| formula | symmetry | case | theory | remark | result | expt. |
|---|---|---|---|---|---|---|
| Sn$_{4}$F$_{4}$I$_{3}$Br | Cm, monoclinic | - | r²SCAN+rVV10 | - | calculated E$_{gap}$ 2.10 eV | - |
| HgZnSSe | Pmm2 | - | GW (G₀W₀@HSE06) | - | calculated E$_{gap}$ 1.30 eV | - |
| MgZn$_{6}$In | P$\bar{6}$m2, hexagonal | on the lattice of MgCu6In | HSE06 | - | average DOS within approximately ±0.2 eV of the Fermi level 0.245 states/eV per atom | - |
| RhAl3S6 | R-3 | +0.8% uniaxial strain along [0001] | PBEsol | without LO-TO splitting | highest phonon wavenumber at q = 0 (without LO–TO splitting) 397 cm⁻¹ | - |
| NaTlCdSe2 | C2/m | - | HLE16 | - | CBM effective mass 0.35 m_0 | - |
| Co4Pt | I4/m | - | GAM | - | magnetization M 1.56 μB/atom | - |
| YCo$_{3}$B$_{2}$ | P6/mmm, hexagonal | - | r2SCAN | - | cell volume per atom 10.7 Å^3/atom | volume = 11.11 Å³/atom (diffraction) |
| Ba$_{2}$IrPtO$_{6}$ | Fm$\bar{3}$m, cubic | - | PET-OMat-S (machine-learned potential) | not the ground state | softest optical mode frequency at q = 0 (negative if unstable) -144.0 cm⁻¹ | - |
| Ti$_{2}$WAl | Fm$\bar{3}$m, cubic | - | HSE06 | - | average DOS within approximately ±0.2 eV of the Fermi level 0.531 states/eV per atom; Fermi velocity averaged over the Fermi surface 3.887 10⁵ m/s | - |
| VInPF6 | P3 | - | r2SCAN | doubtful: two programs disagree under PBEsol | cell volume per atom 20.9 Å^3/atom | - |
| SrInGeH | P3m1, trigonal | on the lattice of SrInSnH | B3PW91 | doubtful | calculated E$_{gap}$ 0.82 eV | - |
| MgZn2O3 | I-4m2 | -1.5% biaxial strain in the (110) plane | PET-MAD-S 1.6 (machine-learned potential) | - | direction-averaged lattice contribution to the thermal conductivity at room temperature 35.45 W/m·K; lattice thermal conductivity perpendicular to the c axis at room temperature 39.55 W/m·K; orientation-averaged phonon thermal conductivity at room temperature for isotopically pure material 38.56 W/m·K | - |
| tetrarooseveltite (BiAsO$_{4}$) | - | - | HSE06+BSE | - | n at 589 nm including e–h interaction 2.432 | refractive index = 2.2 (tetrarooseveltite, scheelite type, at 589 nm, mean index) |
| BaSrAuP | F$\bar{4}$3m, cubic | - | PBEsol | - | cell volume per atom 27.3 Å^3/atom | - |
| CsLi2CeCl6 | R-3 | - | MACE-MPA-0 (machine-learned potential) | - | bulk modulus K 12 GPa | - |
| Sn2Ge9Pb | P3m1 | - | N12 | - | cell volume per atom 26.4 Å^3/atom | - |
| BiSAt | P2$_{1}$/m, monoclinic | +4.5% uniaxial strain along [100] | r²SCAN+D3(BJ) | - | E(ε) − E(0) 2.051 meV atom⁻¹; longitudinal stress in uniaxial tension (+) or compression (−) 0.406 GPa | - |
| GaAl$_{2}$B$_{2}$N$_{5}$ | Imm2, orthorhombic | - | BEEF-vdW | - | CBM effective mass 0.53 m_0 | - |
| Ge$_{4}$Si$_{3}$C | Pm, monoclinic | - | GFN1-xTB (tight binding) | doubtful: it relaxed to a cell whose proportions differ from the given one's by over 8% | cell volume per atom 20.5 Å^3/atom | - |
| Sr4GeS5 | I4/mmm | - | r2SCAN | - | hole effective mass m$_{h}$* harmonically averaged over directions 0.271 m_0 | - |
| ordered Ga$_{0.6}$Al$_{0.4}$Sb | I$\bar{4}$m2, tetragonal | - | r2SCAN | - | softest optical mode frequency at q = 0 (negative if unstable) 47.36 cm⁻¹; lattice thermal conductivity perpendicular to the c axis at room temperature 42.77 W/m·K; orientation-averaged phonon thermal conductivity at room temperature for isotopically pure material 38.64 W/m·K | - |
| TaHf2W3 | P4/mmm | - | TPSS | - | ΔH$_{f}$ 0.10 eV per atom | - |
| MnS$_{2}$ | R$\bar{3}$m, rhombohedral | - | TM | - | magnetization M 1.00 μB/atom | - |
| RuCu | Amm2, orthorhombic | - | r²SCAN+rVV10 | - | cell volume per atom 12.5 Å^3/atom | - |
| AuZn$_{2}$Ge | P6$_{3}$/mmc, hexagonal | - | PBEsol | doubtful: the cell is unstable against strain in DFT | elastic modulus C$_{11}$ 69.38 GPa; elastic modulus C$_{12}$ 130.7 GPa; elastic modulus C$_{13}$ 71.71 GPa; elastic modulus C$_{33}$ 157.2 GPa; elastic modulus C$_{44}$ 3.17 GPa | - |
| CuBC$_{4}$N$_{4}$ | P$\bar{4}$3m, cubic | +2.4% biaxial strain in the (111) plane | N12 | - | calculated E$_{gap}$ 3.36 eV | - |
| InAl$_{2}$P$_{2}$Bi | Cm, monoclinic | - | r2SCAN | - | mass density 4.782 g/cm³; mean nearest-neighbour distance 2.457 angstrom; a 13.70 angstrom; length of lattice vector b 4.162 angstrom; cell parameter along the c axis 5.907 angstrom; ∠(a, c) of the conventional cell 114.9 ° | - |
| wolframite-type ScTaO$_{4}$ | - | -0.75% biaxial strain in the (010) plane | HSE06 | - | longest Sc–neighbour distance in the first coordination sphere 2.174 angstrom; strain component in the direction normal to (010) 0.750 % | - |
| GeSi3C4 | P-4m2 | +1.5% uniaxial strain along [001] | PBEsol | - | cell volume per atom 10.8 Å^3/atom | - |
| ordered Pb$_{2}$CdS$_{1.5}$Se$_{1.5}$ | C2/m, monoclinic | - | HSE06 | without LO-TO splitting | highest phonon wavenumber at q = 0 (without LO–TO splitting) 212 cm⁻¹ | - |
| SrAgZnGa | R3m, rhombohedral | - | PBEsol | - | Debye temperature (elastic) 224.8 K | - |
| KAuO | I4/mmm, tetragonal | - | MACE-MPA-0 (machine-learned potential) | - | elastic modulus C$_{44}$ 9.32 GPa; ν$_{VRH}$ 0.295; longitudinal acoustic velocity (polycrystalline average) 2.945 km s⁻¹; shear sound speed (polycrystalline) 1.589 km s⁻¹; Debye temperature (elastic) 184.3 K | - |